Calculated properties

Calculations on zinc-blende InP (space group F-43m) (+1.5% uniaxial strain along [001], other dimensions held) with PBEsol yield a mean nearest-neighbor separation of 2.558 angstrom, a shortest In–neighbor distance in the first coordination shell of 2.558 angstrom and a longest In bond length in the first coordination shell of 2.558 angstrom. With PBEsol, we obtain for Na4HF3 (space group Pm-3m, no. 221) a calculated band gap of 5.15 eV. Calculations on AlSb (space group F-43m, no. 216) (at 6 GPa) with PET-OMAD-S (machine-learned potential) yield an isotropic shear modulus μ (Hill approximation) of 26.80 GPa, a polycrystalline Young's modulus (Hill) of 72.10 GPa, an elastic stiffness constant C11 of 99.88 GPa, an elastic stiffness constant C12 of 66.37 GPa, an elastic stiffness constant C44 of 36.73 GPa and a VRH Poisson's ratio of 0.345. In experiments on AlSb (F-43m) at ambient pressure, the shear modulus is 33 GPa (polycrystal, 298 K), the Young's modulus is 83 GPa (polycrystal, 298 K), the C12 is 43.4 GPa (single crystal, 300 K) and the Poisson's ratio is 0.268 (isotropic average of measured elastic constants). In experiments on AlSb (cubic ZnS structure, F-43m) at ambient pressure, the C11 is 89.4 GPa and the C44 is 41.6 GPa. With PBE0@PBE, we obtain for antifluorite Li2Se a calculated band gap of 4.47 eV. With r2SCAN, we obtain for AlBN2 (space group P3m1, no. 156) (-2.25% uniaxial strain along [1-100], other dimensions held) an electron effective mass of 0.49 m0. Calculations on ordered Cs0.75K0.25F (space group Pm-3m, no. 221) with PBE+D3(BJ) yield an electron effective mass of 0.46 m0. With GW (G0W0@PBE), we obtain for 3C-SiC a calculated smallest valence-to-conduction band gap at the same k-point of 5.616 eV. As measured, it has a smallest direct gap of 6.0 eV (cubic, 300 K). With non-SCC DFTB (tight binding), we obtain for α-quartz SiO2 (space group P3121) (+1.2% uniaxial strain along [0001]) a strain energy Es of 0.350 meV per atom and a uniaxial stress (tension positive) of 0.788 GPa. With PBEsol, we obtain for zinc-blende GaN (space group F-43m) an isotropic shear modulus μ (Hill approximation) of 106.4 GPa, a polycrystalline Young's modulus (Hill) of 268.5 GPa, an elastic stiffness constant C11 of 270.1 GPa, an elastic stiffness constant C12 of 146.8 GPa, an elastic stiffness constant C44 of 153.3 GPa and an ω_max(Γ) of the simulation cell of 667.8 1/cm. Experiment gives GaN (F-43m) a C11 of 285 GPa (4.7 K, picosecond acoustics). Experiment gives GaN (F-43m) a Young's modulus of 293 GPa (film, Berkovich nanoindentation), a C12 of 149 GPa (film, 515 nm, 295 K, surface Brillouin scattering) and a C44 of 157.7 GPa (film, 515 nm, 295 K, surface Brillouin scattering). Experiment gives GaN (P63mc) a shear modulus of 118 GPa. Calculations on rock-salt MgO (-0.8% uniaxial strain along [001]) with LAK yield a calculated smallest valence-to-conduction band gap at the same k-point of 5.982 eV. Experiment gives unstrained MgO (rock-salt, Fm-3m) a band gap of 7.8 eV (approximate). Calculations on HfTa3C4 (space group P4/mmm, no. 123) (on the lattice of Ta3TiC4) with PBEsol yield a mean nearest-neighbor separation of 2.196 angstrom and an average distance from the Hf site to its 6 nearest neighbors of 2.215 angstrom. Calculations on rock-salt BaS (space group Fm-3m) (-0.8% biaxial strain in the (110) plane) with PBEsol yield a theoretical density of 4.457 g cm⁻³, a mean nearest-neighbor separation of 3.145 angstrom, a shortest S–neighbor distance in the first coordination shell of 3.145 angstrom, a longest S bond length in the first coordination shell of 3.168 angstrom and a relative change in the (110) interplanar spacing of 0.609 %. Experiment gives unstrained BaS (cubic, Fm-3m) a density of 4.25 g/cm³ (298 K).